Calculated properties

Compound, Symmetry, Functional, Remark, Heat of formation [eV atom⁻¹], observed
SrCaSi4, P2/c, PBEsol, -, -0.41, -
MgZr, R-3m, r2SCAN, -, 0.07, -
Y3Sc5N8, Cmm2, LDA, -, -2.18, -
MgCdZn2O4, Pm, PBE, doubtful: it includes the strain energy of another functional's geometry, -1.74, -
lutetium(III) oxide (Lu2O3), R-3c, r²SCAN+D3(BJ), doubtful: it includes the strain energy of another functional's geometry, -3.87, Lu2O3 (Ia-3): formation enthalpy = -1878.2 kJ/mol (298.15 K)
TaNbV4N6, Amm2, PBEsol, -, -1.28, -
wurtzite gallium(III) nitride, -, SevenNet-l3i5 (machine-learned potential), -, -0.51, "formation enthalpy = -130 kJ/mol, or -0.67 eV per atom (a quantity whose measured values have been debated)"
PtNiCuAl3, R3m, r2SCAN, -, -0.35, -
protactinium dicarbide (PaC2), I4/mmm, r²SCAN+SOC, doubtful: it includes the strain energy of another functional's geometry, -0.47, -
KSbS2, C2/c, PBEsol, -, -0.76, -
CoCuAl2, Pmc2_1, vdW-DF-C09, doubtful: it includes the strain energy of another functional's geometry, -0.32, -
BaPbSr2Hf4O12, P4/mmm, SCAN, doubtful: it includes the strain energy of another functional's geometry, -3.51, -
B2 ruthenium aluminide, Pm-3m, PBEsol, -, -0.63, "formation enthalpy = -124 kJ/mol (give or take 0.017, by direct synthesis calorimetry)"
In4AlP2As3, C2, PET-OMAD-S (machine-learned potential), -, -0.25, -
MgCd2O3, Cm, PBEsol, -, -1.58, -
SnSTe, Pm, LDA, doubtful: it includes the strain energy of another functional's geometry, -0.23, -
In8Te2Se5S, Pm, MACE-MPA-0+D3(BJ) (machine-learned potential), -, -0.45, -
Ta3TiZn2Si2, Fmm2, PBEsol, -, -0.23, -
Sn2Si2Ge3C, Cm, PET-MAD-S 1.6 (machine-learned potential), -, 0.41, -
Ge4S7Se, P3m1, PBE+D3(BJ), -, -0.34, -
rock-salt ZnO, Fm-3m, PBE, -, -1.28, ZnO (P63mc): formation enthalpy = -348.28 kJ/mol (298.15 K)
Lu4O3S3, Pm, RPBE, doubtful: it includes the strain energy of another functional's geometry, -2.63, -
Ti3CN2, C2/m, PBEsol, -, -1.62, -
Na2FeCdAs2, P-4m2, PBEsol, -, -0.15, -